Calculated properties

We ran HSE12 on PtSnS [Pca21] and found that its calculated smallest direct gap is 1.429 eV.
We ran GGA-PBEsol on Cs<sub>2</sub>SiH<sub>6</sub> (110) [Fm-3m, No. 225] (5.9 Å film) and found that its calculated smallest direct gap is 2.355 eV.
When Ag<sub>2</sub>LaLiP<sub>2</sub> [P-3m1, No. 164] is calculated with sX-LDA (remark: doubtful: the gap is so narrow that the bands may be crossed or inverted), the calculated smallest direct gap is 0.935 eV.
We ran rev-vdW-DF2 on an atomically thin sheet of Zr<sub>2</sub>HfS<sub>6</sub> [P-31m, No. 162] (2 layers) and found that its calculated smallest direct gap is 1.489 eV.
We ran HSE on the (100) surface of BaAgBi [P4/nmm] (5.0 Å film) and found that its calculated smallest direct gap is 0.390 eV.
When TiWO<sub>4</sub> (100) [P2<sub>1</sub>2<sub>1</sub>2, No. 18] (4.6 Å film) is calculated with HISS, the calculated smallest direct gap is 2.081 eV.
When NiRuTi<sub>2</sub>Sb<sub>2</sub> (110) [I-42d, No. 122] (4.2 Å film) is calculated with HSE, the calculated smallest direct gap is 0.771 eV.
We ran DFT-LDA on ordered Mg<sub>0.5</sub>Cd<sub>0.5</sub>S<sub>0.5</sub>Se<sub>0.5</sub> (100) [Pmn2<sub>1</sub>, No. 31] (10.4 Å film) and found that its calculated smallest direct gap is 2.033 eV.
We ran vdW-DF-cx on laurionite-type SrHOI (110) (9.2 Å film) and found that its calculated smallest direct gap is 3.649 eV.
We ran HSE12s on an atomically thin sheet of Ga<sub>2</sub>InTeSe<sub>2</sub> [Cm, No. 8] (1 layer) and found that its calculated smallest direct gap is 2.059 eV and its hole mass (harmonic mean over directions) is 0.246 m_e.
When AlGa<sub>2</sub>B<sub>2</sub>P<sub>5</sub> (010) [Cm, No. 8] (7.1 Å film) is calculated with DFT-LDA, the calculated smallest direct gap is 0.981 eV.
We ran HISS on a (100) thin film of VZnAgO<sub>4</sub> (about 8 Å thick, with S for the outermost O) and found that its calculated smallest direct gap is 3.205 eV.
We ran HISS+SOC on AgF<sub>2</sub> [I4/mcm, No. 140] and found that its calculated smallest direct gap is 1.276 eV. Measurements on AgF2 (alpha-AgF2, Pbca) find a band gap of 2.2 eV (ceramic, spectroscopic ellipsometry).
When ordered Cs<sub>0.4</sub>Li<sub>0.6</sub>At (010) [C2/m, No. 12] (7.2 Å film) is calculated with HSEsol, the calculated smallest direct gap is 3.627 eV.
We ran HSE12s on antifluorite Mg<sub>2</sub>C (111) (15.7 Å film) and found that its calculated smallest direct gap is 1.391 eV.
When a sheet of AlOCl [Pca21] (2 layers) is calculated with r²SCAN+rVV10, the calculated smallest direct gap is 4.896 eV.